Simulation summary

## Cd2HgSSe2 (Imm2), (100) facet, 4.3 Å thin film
HSE06@PBE results
conduction band minimum below the vacuum level: 3.79 eV

## Cd3Se2Te (Cmc21), (110) surface, 8.7 Å film
PBEsol results
conduction band minimum below the vacuum level: 4.14 eV

## Al3PAsSb (P3m1), neutral V_Al (next to 3 As and 1 Sb), 24-atom supercell, referenced to the pure elements
PBEsol results
E_form: 2.93 eV

## In3Na5O4 (Pmm2)
PBE results
length of lattice vector a: 3.551 angstrom
lattice constant b: 7.765 angstrom
lattice constant c: 8.158 angstrom

## NaGa4 (I4/mmm), (100) facet, 6.3 Å thin film
PET-OMAD-S (machine-learned potential) results
surface energy per unit area: 0.60 J m-2

## LiTaO3 (C2/m)
SevenNet-0 (machine-learned potential) results
atomic volume: 12.3 Å³/atom
measured: LiTaO3 (R3c): volume = 10.56 Å³/atom (diffraction)

## Janus PtSSe, 2D sheet, 1-layer slab
PET-OMAD-S (machine-learned potential) results
remark: doubtful: it includes the strain energy of another functional's geometry
ΔHf: -0.38 eV atom⁻¹

## VAl3O6 (R3), Cd substituting for V, 1 in 4
vdW-DF-C09 results
total spin magnetic moment of the cell: 5 μB
maximum local spin moment: 1.516 μB

## WMoSe2Te2 (P3m1), neutral W_Te (next to 3 Mo), 24-atom supercell, referenced to the pure elements
rev-vdW-DF2 results
E_form: 4.81 eV

## InGaPSb (R3m), (11-20) facet, 4.3 Å thin film
PBE results
conduction band minimum below the vacuum level: 3.67 eV

## HfZr2NbTi4Si8 (Pmm2)
LDA (VWN) results
DOS within ~0.4 eV of EF: 0.584 states/eV per atom

## AuCuSn2 (P-6m2)
PBEsol results
atomic volume: 20.4 Å³/atom

## SbTe (P-3m1), (10-10) facet, 5.0 Å thin film
PBEsol results
conduction band minimum below the vacuum level: 4.34 eV

## PdTe2, (10-10) film, about 10 Å thick
PBEsol results
E_vac − EF: 4.88 eV

## In2GaSb3 (Imm2), (100) facet, 4.5 Å thin film
AM05 results
calculated smallest valence-to-conduction band gap at the same k-point: 1.467 eV

## GaTe, neutral Te-on-Ga antisite in a sheet, 36-atom cell, Ga-rich
PBEsol results
E_form: 2.70 eV

## NbAs2 (I4/mmm)
r2SCAN results
DOS within ~0.2 eV of EF: 0.437 states/eV per atom
average electron speed at the Fermi level: 8.516 10⁵ m/s

## Cu2GaAlO4 (P-3m1), Zn_Al, (0001)-oriented, in-plane biaxial strain of -1.2%, 1 of 4 sites doped
PBEsol results
maximum local spin moment: 0.096 μB

## ilmenite-type ZnTiO3, (0001) facet, 9.2 Å thin film
r2SCAN results
IP: 6.63 eV

## HgCdSTe (R3m), (11-20) facet, 4.4 Å thin film
r2SCAN results
IP: 5.67 eV

## CoPd (R-3m), neutral Pd-on-Co antisite, 32-atom cell, Pd-rich
PBEsol results
E_form: -0.05 eV

## GeSb2S2Te2, 2D sheet
PBEsol results
remark: doubtful
IP: 5.19 eV

## WMo3O12 (Cm)
PBE results
calculated smallest valence-to-conduction band gap at the same k-point: 2.430 eV

## cementite (Fe3C) (Pnma), (100) facet, 7.5 Å thin film
PBE results
average nearest-neighbour interatomic distance: 1.959 angstrom
slab thickness between the outermost nuclei: 6.730 angstrom
minimum nearest-neighbour distance: 1.840 angstrom

## zinc-blende CdTe (F-43m), neutral Cd-on-Te antisite, 32-atom cell
PBE results
mean outward displacement of first-shell atoms from the defect site: 0.060 angstrom
maximum change in position of a host atom: 0.060 angstrom

## CdMg3SeS3 (Pmm2)
PET-MAD-S 1.6 (machine-learned potential) results
atomic volume: 24.1 Å³/atom

## BaZrO3 (I4/mcm), N substituting for O (6-fold site), 8.33% N
r2SCAN results
remark: doubtful
maximum local spin moment: 0.566 μB

## pyrite-type IrO2, (110) facet, 6.9 Å thin film
vdW-DF2 results
DOS within ~0.2 eV of EF: 0.627 states/eV per atom

## Ti4Ni4Si3Ge (P-43m)
MACE-MPA-0+D3(BJ) (machine-learned potential) results
Hill shear modulus: 74.99 GPa
Young's modulus E in the Hill approximation: 194.1 GPa
Γ-point frequency of the computational cell's topmost phonon branch: 379.2 1/cm
mixing energy relative to TiNiSi and TiNiGe in the F-43m structure: -1.277 meV/atom
ν_VRH: 0.294
polycrystalline longitudinal elastic wave velocity vl: 6.697 km s⁻¹

## MnAu2 (I4/mmm), (110) facet, 4.7 Å thin film
PBEsol results
DOS within ~0.2 eV of EF: 0.566 states/eV per atom
spin polarization near the Fermi level: -34.60 %
maximum local spin moment: 3.925 μB

## Fe2CoNi (P4/mmm), Li_Ni, with 25% lithium
MS2 results
DOS within ~0.4 eV of EF: 0.714 states/eV per atom
spin polarization near the Fermi level: -60.63 %
total spin magnetic moment of the cell: 32.28 μB
maximum local spin moment: 2.854 μB

## BiSbSe3 (R3m), neutral Sb_Se (next to 3 Sb), biaxially strained by -0.5% in the (0001) plane, supercell of 35 atoms, pure-element chemical potentials
PBE+D3(BJ) results
E_form: 0.98 eV